How well do first-principles methods describe SrCuScS3 (Cmcm)?

Band gap
- calculated, an optimally tuned hybrid with spin-orbit coupling: 2.30 eV
- calculated, DD-r2SCANH with spin-orbit coupling: 2.09 eV
- calculated, r2SCAN+rVV10: 1.13 eV
- calculated, DD-RSH-CAM with spin-orbit coupling: 2.38 eV
- calculated, PBE: 0.88 eV
- calculated, r2SCAN: 1.16 eV
- calculated, BLYP: 1.09 eV
- calculated, PBEsol: 0.82 eV
- calculated, HSE06: 1.89 eV
- calculated, GLLB-SC: 2.33 eV
- calculated, vdW-DF3-opt2: 0.89 eV
- calculated, LDA: 0.85 eV
- calculated, HSEsol: 1.79 eV
- calculated, AM05: 0.87 eV
- lab: 2.24 eV (powder, diffuse reflectance)